Calculated properties

Q: What does GFN1-xTB (tight binding) give for Ge3Si2Sn in I-4m2 (+1.5% biaxial strain in the (001) plane)?
A: The volume is 25 Å³ per atom.

Task: estimate the MACE-MPA-0 (machine-learned potential) result for Fe9Pd2Pt in P4/mmm (-0.5% biaxial strain in the (001) plane).
Answer: volume 13 Å³ per atom

Task: estimate the DFT-PBE result for CuTa in R-3m.
Answer: volume 16 Å³ per atom

Task: estimate the DFT-PBE result for C3Nb4Ta2 in C2/m (C2/m order with 39% unlike pairs).
Answer: volume 14 Å³ per atom

Q: What does DFT-PBEsol give for cubic K3Sb?
A: The volume is 37 Å³ per atom.
In the lab, it shows a volume of 38.29 Å³/atom (diffraction).

Q: What does PET-MAD-S 1.6 (machine-learned potential) give for Ag4STe in R-3m?
A: The volume is 22 Å³ per atom.

Task: estimate the MACE-MPA-0 (machine-learned potential) result for AuHgPb8 in C222 (-3% biaxial strain in the (010) plane).
Answer: volume 31 Å³ per atom

Task: estimate the PET-MAD-S 1.6 (machine-learned potential) result for Ge2SiSn3 in Cm (-2.4% uniaxial strain along [100]).
Answer: volume 28 Å³ per atom

Task: estimate the DFT-PBEsol result for Al2O3 in R-3.
Answer: volume 9 Å³ per atom
In the lab, Al2O3 (R-3c) shows a volume of 8.50 Å³/atom (diffraction).

Q: What does DFT (LDA) give for Ag in Fm-3m?
A: The volume is 16 Å³ per atom.
In experiments on Ag (Fm-3m), the volume is 17.05 Å³/atom (293 K, diffraction).

Q: What does DFT-PBE give for IrRu3 in Pmm2?
A: The volume is 14 Å³ per atom.

Q: What does DFT-PBEsol give for fcc Cu?
A: The volume is 11 Å³ per atom.
As measured, it has a volume of 11.49 Å³/atom (180 K, diffraction).

Q: What does PET-OMAD-S (machine-learned potential) give for CdMgSTe in P3m1?
A: The volume is 28 Å³ per atom.

Task: estimate the PET-MAD-S 1.6 (machine-learned potential) result for rock-salt NZr in Fm-3m (+3% biaxial strain in the (001) plane).
Answer: volume 13 Å³ per atom
When unstrained NZr (Fm-3m) is measured, the volume is 11.99 Å³/atom (diffraction).

Q: What does DFT-PBEsol give for TiTaGeSi3 in C2 (at 6 GPa)?
A: The volume is 14 Å³ per atom.

Task: estimate the DFT-PBEsol result for AlAsIn2P2 in P3m1 (at 2 GPa).
Answer: volume 24 Å³ per atom